Compound & Space group & Case & Theory & Remark & Result & measured \\
\hline
rhombohedral C2TaTi & R-3m, No. 166 & - & DFT-r2SCAN & doubtful: it includes the strain energy of another functional's geometry & formation energy -0.94 eV/atom & - \\
LiNbO3-type O3TiZn & - & +0.5% uniaxial strain along [1-100] & DFT-PBE & - & strain averaged over the two transverse directions -0.171 % & - \\
C15 NaPt2 & Fd-3m, No. 227 & - & DFT-r2SCAN & - & density of states within about 0.2 eV of the Fermi energy 0.365 states/eV per atom & - \\
tetragonal Ba2O9PbSn3 & P4/mmm, No. 123 & at 10 GPa & HSE06@PBE & - & computed band gap 3.31 eV & - \\
trigonal ordered Ge0.25Sn0.75S1.75Se0.25 & P3m1, No. 156 & - & DFT-PBE & - & computed direct band gap 0.767 eV & - \\
cubic spinel CdCr2O4 & - & - & HSEsol & - & computed band gap 3.58 eV & - \\
tetragonal Mn3Pt & P-4m2, No. 115 & -2.25% biaxial strain in the (001) plane & DFT-r2SCAN & - & density of states within about 0.4 eV of the Fermi energy 0.624 states/eV per atom; largest on-site spin moment 3.421 Bohr magnetons & unstrained Mn3Pt (phase not stated): ordered moment 3 μB (for Mn, 77 K, atomically ordered) \\
orthorhombic MoW2 & Cmme, No. 67 & +3.6% biaxial strain in the (001) plane, other dimensions held & DFT-r2SCAN & - & density of states within about 0.2 eV of the Fermi energy 0.460 states/eV per atom; ΔE vs. the undeformed cell 81.09 meV atom⁻¹; direction-averaged in-plane stress σ_ip (positive for tension) 21.08 GPa & - \\
tetragonal CGePb2 & P-4m2, No. 115 & - & PBEsol+SOC & doubtful: it includes the strain energy of another functional's geometry & formation energy 1.04 eV/atom & - \\
1T-Se2Ti & P-3m1, No. 164 & at 4 GPa & GFN1-xTB (tight binding) & doubtful: it relaxed to a cell whose proportions differ from the given one's by over 8% & atomic volume 18.3 A^3/atom & Se2Ti (P-3m1) at ambient pressure: volume 21.80 Å³/atom (diffraction) \\
trigonal AlAsPSb & P3m1, No. 156 & - & MACE-MPA-0 (machine-learned potential) & - & atomic volume 30.1 A^3/atom & - \\
orthorhombic Cu5Mg3 & C222, No. 21 & -1% uniaxial strain along [001] & EAM (force field) & - & ΔE vs. the undeformed cell 0.252 meV atom⁻¹; uniaxial stress (tension positive) -0.537 GPa & - \\
tetragonal F6NaVZn & P4_2nm, No. 102 & - & DFT-r2SCAN & - & largest on-site spin moment 1.860 Bohr magnetons & - \\
monoclinic PtTe4Ti & P2/m, No. 10 & at 6 GPa & PBE+D3(BJ) & - & net magnetization 0.01 Bohr magnetons per atom & - \\
monoclinic Co2NiRuSi8 & Cm, No. 8 & at 8 GPa & DFT-r2SCAN & - & a-axis length 12.57 angstrom; b lattice parameter 3.728 angstrom; cell length c 6.575 angstrom; calculated density 5.484 g/cm³; average nearest-neighbour interatomic distance 2.279 angstrom; distance from ruthenium to the closest atom in its first coordination shell 2.373 angstrom & - \\
Bi2PbTe4 & - & free-standing 2D crystal & DFT-HSE06 & - & computed direct band gap 1.635 eV & - \\
Li2CdSnPb2 & R3m & - & DFT-PBEsol & doubtful & cell length c 21.72 angstrom & - \\
rhombohedral ordered In0.5GaAl0.5O3 & R3, No. 146 & - & DFT-PBEsol & - & θ_D^el 596.1 K & - \\
LaIr3 & R-3m & -0.8% biaxial strain in the (0001) plane & DFT-PBEsol & - & ΔE vs. the undeformed cell 2.858 meV atom⁻¹; direction-averaged in-plane stress σ_ip (positive for tension) -3.180 GPa & - \\
Mn2InB2 & Cmmm & +5.4% shear strain between [001] and [100] & DFT-PBEsol & doubtful & largest In–ligand distance in the first coordination shell 2.892 angstrom & - \\
cubic LiPd3 & Pm-3m, No. 221 & - & DFT-PBE & - & lowest optical-branch frequency at the BZ center (negative for an imaginary mode) 133.9 cm-1 & - \\
tetragonal ordered Sn0.25Si0.75 & P-4m2, No. 115 & +1.8% shear strain between [100] and [001] & LDA (VWN) & doubtful: the gap is so narrow that the bands may be crossed or inverted & computed direct band gap 0.404 eV & - \\
MgCd & Fd-3m & on the lattice of LiCd & DFT-r2SCAN & - & lowest optical-branch frequency at the BZ center (negative for an imaginary mode) 126.8 cm-1 & - \\
trigonal LaO3Sc & P3m1, No. 156 & - & DFT (LDA) & - & computed band gap 3.44 eV & LaO3Sc (Pnma): band gap 6.0 eV (onset of optical conductivity) \\
hexagonal Co6NiPt & P-6m2, No. 187 & - & DFT-PBEsol & doubtful: the cell isn't fully relaxed & density of states within about 0.2 eV of the Fermi energy 0.697 states/eV per atom; spin polarization around the Fermi energy -53.26 %; largest on-site spin moment 1.689 Bohr magnetons & - \\
trigonal Cd5MgS5Se & P31m, No. 157 & - & rSCAN & doubtful: it includes the strain energy of another functional's geometry & formation energy -0.92 eV/atom & - \\
orthorhombic ordered Hf0.5Ti0.5N & Pmmn, No. 59 & at 1.5 GPa & DFT (LDA) & - & density of states at the Fermi level 0.297 states/eV per atom & - \\
InGaAl4P6 & C222 & -1.5% uniaxial strain along [010] & HSE06@PBE & - & computed band gap 2.23 eV & - \\
tetragonal ordered Ti0.5Zr0.5O2 & P-4m2, No. 115 & - & WC & - & computed direct band gap 2.456 eV & Ti0.5Zr0.5O2 (alloy, Pbcn): band gap 3.65 eV (diffuse reflectance at room temperature) \\
orthorhombic As2MgSi & Pna2_1, No. 33 & - & PET-OMAD-S (machine-learned potential) & - & atomic volume 23.5 A^3/atom & - \\
monoclinic BrPbS2Sb & C2/m, No. 12 & -1% uniaxial strain along [100] & r²SCAN+rVV10 & - & computed direct band gap 1.590 eV & - \\
rhombohedral NiPt & R-3m, No. 166 & - & PW91 & - & density of states within about 0.2 eV of the Fermi energy 1.402 states/eV per atom; Fermi-surface average of v_F 3.442 10⁵ m/s; spin polarization around the Fermi energy -62.38 %; largest on-site spin moment 0.776 Bohr magnetons & Ni0.5Pt0.5 (alloy, Fm-3m): ordered moment 0.28 μB (for Ni, magnetic diffuse neutron scattering) \\